- Cs2RhClBr5 (space group I4mm): hybrid DFT (HSE06) highest spin magnetic moment among all atomic sites 0.721 μB
- AuRuF6 (space group R-3): hybrid DFT (HSE06) (remark: not the ground state) highest spin magnetic moment among all atomic sites 1.880 μB
- RuLaRa2O6 (space group Fm-3m): optB86b-vdW (remark: not the ground state) highest spin magnetic moment among all atomic sites 1.916 μB
- MnCaS2O8 (space group C2/m), constrained to the CaCoS2O8 lattice: AM05+U+SOC highest spin magnetic moment among all atomic sites 4.661 μB, maximum absolute m_orb over all atomic sites 0.000 μB
- AgTiF6 (space group P-1), +1% (001) biaxial strain: BLYP highest spin magnetic moment among all atomic sites 0.603 μB
- VBaF6 (space group R-3m): DFT (PBEsol) highest spin magnetic moment among all atomic sites 0.815 μB
- Cu2NiSiO4 (space group P2/m), +0.8% uniaxial strain along [001]: DFT (r2SCAN) highest spin magnetic moment among all atomic sites 1.635 μB, E(ε) − E(0) 0.579 meV per atom, uniaxial stress σ (positive in tension) 2.337 GPa
- VLa2CaO6 (space group R-3): PBEsol+SOC highest spin magnetic moment among all atomic sites 0.895 μB, maximum absolute m_orb over all atomic sites 0.019 μB
- MoCl3 (space group R-3c): DFT (PBEsol) (remark: not the ground state; doubtful: two programs disagree under PBEsol) highest spin magnetic moment among all atomic sites 2.166 μB
- InTiAl2Sb4 (space group I-4): r2SCAN+SOC highest spin magnetic moment among all atomic sites 0.921 μB, maximum absolute m_orb over all atomic sites 0.020 μB
- Ba2HoSbO6 (space group Fm-3m): hybrid DFT (HSE06) (remark: not the ground state; doubtful: the run may have ended in a false, metastable or unconverged electronic or spin state) highest spin magnetic moment among all atomic sites 3.881 μB
- MoN2F4 (space group P-1), -1.6% uniaxial strain along [100]: DFT (LDA) highest spin magnetic moment among all atomic sites 0.967 μB
- NbCoO3 (space group R-3): PBEsol+SOC highest spin magnetic moment among all atomic sites 1.854 μB, maximum absolute m_orb over all atomic sites 0.151 μB
- MoVTe4 (space group P-6m2), -1.5% uniaxial strain along [1-100]: B3LYP highest spin magnetic moment among all atomic sites 1.317 μB
- NiCuO2 (space group C2/m), +0.5% (001) biaxial strain: DFT (r2SCAN) (remark: doubtful) highest spin magnetic moment among all atomic sites 1.559 μB, E(ε) − E(0) 0.435 meV per atom, mean in-plane stress σ∥ (positive = tensile) 1.452 GPa
- SnMnNa2Cl6 (space group R3): DFT (LDA) highest spin magnetic moment among all atomic sites 4.284 μB, hole effective mass (harmonic mean over directions) 0.776 m₀
- RuRb4O4 (space group C2/m), [100], [010] shear strain component = +1.12%: DFT (PBEsol) highest spin magnetic moment among all atomic sites 1.028 μB, E(ε) − E(0) 0.063 meV per atom, τ 0.086 GPa
- VGdO4 (space group P4/nbm): PBEsol+U highest spin magnetic moment among all atomic sites 6.848 μB
- CoBaAsO6 (space group P312): PBEsol+SOC highest spin magnetic moment among all atomic sites 1.184 μB, maximum absolute m_orb over all atomic sites 0.037 μB
- double perovskite WMnBa2O6 (space group Fm-3m): PBEsol+U (remark: not the ground state) highest spin magnetic moment among all atomic sites 4.202 μB [experimental value: ordered moment 4.5 μB (for Mn, give or take 0.1, at 2 K, by neutron diffraction, on a powder)]
- KY2FeO6 (space group R-3): hybrid DFT (HSE06) highest spin magnetic moment among all atomic sites 2.858 μB
- wolframite-type MoNiO4, -3% (001) biaxial strain: PBEsol+U (remark: not the ground state) highest spin magnetic moment among all atomic sites 1.748 μB [experimental value: unstrained MoNiO4 (C2/m): ordered moment 1.45 μB (for Ni, 1.5 K, neutron powder diffraction)]
- H4NiO2Br2 (space group C2/m): DFT (r2SCAN) highest spin magnetic moment among all atomic sites 1.621 μB
- ErNaSe2 (space group R-3m): HSE12s highest spin magnetic moment among all atomic sites 3.018 μB